1. monoclinic ordered Si$_{1.5}$Ge$_{0.5}$C in Cm: PBE density of states within about 0.4 eV of the Fermi energy 0.145 states/eV per atom
2. tetragonal Ba$_2$BiNbO$_6$ in P4/mmm, pressurized to 4 GPa: PBEsol unit-cell parameter a 4.240 Å, lattice constant c 8.457 Å, crystal density 7.345 g/cm³, mean nearest-neighbour (NN) spacing 2.229 Å, shortest Ba–X distance (X in the first shell) 2.981 Å, longest center-to-vertex distance in the Ba coordination polyhedron 3.007 Å
3. PtS$_2$, atomically thin sheet, biaxial strain ε$_∥$ = +1%: PBE E$_{strained}$ − E$_{unstrained}$ 2.156 meV/atom, avg. in-plane σ$_{2D}$ (tension > 0) 1.067 N/m
4. tetragonal NaLaZr$_2$O$_6$ in I$\bar{4}$2m: PBE mean atomic volume 14 Å³/atom
5. ZrTiVN3 in P3m1, +1.6% uniaxial strain along [1-100]: PET-OMAD-S (machine-learned potential) mean atomic volume 10 Å³/atom
6. orthorhombic CdB$_4$Ga in Pmmm: PET-MAD-S 1.6 (machine-learned potential) E$_{form}$ 0.4 eV/atom
7. rhombohedral CdCl$_2$ in R$\bar{3}$m: r2SCAN calculated minimum vertical band gap 4.144 eV; vs expt.: band gap = 6.4 eV (single crystal, near-normal-incidence reflectance)
8. orthorhombic SiSe$_2$ in Ibam, uniaxial strain ∥ [001]: -3.6%: PBE+D3(BJ) unit-cell parameter a 5.623 Å, b lattice parameter 9.888 Å, lattice constant c 5.630 Å, crystal density 3.948 g/cm³, mean nearest-neighbour (NN) spacing 2.289 Å, shortest Se–X distance (X in the first shell) 2.289 Å; vs expt.: SiSe2 (Ibam): a = 6.003 Å (quoted from Pearson's Handbook, on the paper's own axes); unstrained SiSe2 (Ibam): density = 3.65 g/cm³
9. layered perovskite Li$_2$SrTa$_2$O$_7$ in I4/mmm, +2.4% biaxial strain parallel to (001), zero out-of-plane strain: PBE E$_{strained}$ − E$_{unstrained}$ 17.26 meV/atom, average in-plane stress (tensile positive) 8.908 GPa
10. Sr2ScTaO6 in Amm2: SevenNet-l3i5 (machine-learned potential) bulk modulus 131 GPa
11. PtNiSi2 in Pmc21, at 10 GPa: PBEsol longest center-to-vertex distance in the Si coordination polyhedron 2.682 Å, volume change -4.572 %
12. cubic RuSi$_2$ in Fm$\bar{3}$m: optB88-vdW lowest zone-center optical phonon frequency (negative if imaginary) 226.1 cm^-1
13. orthorhombic ordered Ba$_{0.5}$Sr$_{0.5}$ZrO$_3$ in Amm2, uniaxial strain ∥ [010]: -1.5%: PBEsol electron effective mass 0.50 mₑ
14. monoclinic ordered Hf$_{0.75}$Zr$_{0.25}$Se$_2$ in C2/m: vdW-DF-cx E$_{form}$ -1.3 eV/atom
15. trigonal ordered CdSe$_{0.5}$Te$_{0.5}$ in P3m1: HSE06+D4+SOC calculated energy gap 0.8 eV
16. GeSSe, atomically thin sheet: PBEsol (remark: doubtful: the k-mesh, or the interpolation on it, may be too coarse) lowest zone-center optical phonon frequency (negative if imaginary) 119.5 cm^-1
17. rhombohedral ScAlO$_3$ in R$\bar{3}$, R3-type order, 36% pairs of dissimilar atoms: SevenNet-0 (machine-learned potential) bulk modulus 202 GPa; vs expt.: ScAlO3 (orthorhombic perovskite, Pnma): bulk modulus = 218 GPa (298 K)
18. tetragonal TiH in P4$_2$/mmc, pressurized to 10 GPa: MACE-MPA-0 (machine-learned potential) mean atomic volume 9 Å³/atom
19. orthorhombic Au$_5$PdSn$_2$ in Pmm2: PBE density of states within about 0.2 eV of the Fermi energy 0.303 states/eV per atom
20. hexagonal ThFe$_2$H$_2$ in P6/mmm: PET-OMat-S (machine-learned potential) G$_{VRH}$ 54.16 GPa, Hill Young's modulus E$_H$ 139.5 GPa, c$_{11}$ 169.3 GPa, c$_{12}$ 80.59 GPa, c$_{13}$ 68.74 GPa, c$_{33}$ 212.7 GPa
21. monoclinic LaScBr$_4$Cl$_2$ in Pm: PW91 calculated energy gap 2.4 eV
22. O3-NaCoO$_2$: LDA mean atomic volume 9 Å³/atom
23. trigonal Ba$_2$CaSi$_6$ in P$\bar{3}$m1: PBEsol crystal density 3.831 g/cm³, mean nearest-neighbour (NN) spacing 2.661 Å, unit-cell parameter a 3.996 Å, lattice constant c 15.14 Å, average of the 6 shortest interatomic distances from the Ca site 3.021 Å
24. β-LaSc3B4O12 in R32: PBEsol hole conductivity effective mass (directional harmonic mean) 1.577 mₑ
25. rhombohedral CoZnAsBr in R3m, -2.4% biaxial strain parallel to (0001): PET-MAD-S 1.6 (machine-learned potential) E$_{strained}$ − E$_{unstrained}$ 5.976 meV/atom, average in-plane stress (tensile positive) -1.893 GPa
26. Pb2SnTiO6 in P4mm: PBEsol electron effective mass 0.49 mₑ
27. tetragonal WS$_3$ in P4/ncc: PBEsol E$_{form}$ -0.4 eV/atom
28. monoclinic ordered MgSn$_{0.5}$Si$_{0.5}$O$_3$ in Cm: vdW-DF-cx (remark: doubtful: it includes the strain energy of another functional's geometry) E$_{form}$ -2.4 eV/atom
29. AlSb in Pa-3: SevenNet-0 (machine-learned potential) E$_{form}$ -0.1 eV/atom; vs expt.: AlSb (sphalerite, F-43m): formation enthalpy = -12.44 kcal/mol (298 K, extrapolated from 800 K with constant ΔCp, solid-electrolyte emf)
30. Sc3InN4 in P4/mmm: PBE mean atomic volume 12 Å³/atom
31. tetragonal LaRhGe$_3$ in I4mm, -3% biaxial strain parallel to (110): PBEsol density of states within about 0.2 eV of the Fermi energy 0.352 states/eV per atom, E$_{strained}$ − E$_{unstrained}$ 21.57 meV/atom, average in-plane stress (tensile positive) -5.864 GPa
32. 4H-Ge in P6$_3$/mmc: Tersoff (force field) mean atomic volume 23 Å³/atom; vs expt.: Ge (Fd-3m): volume = 22.63 Å³/atom (diffraction)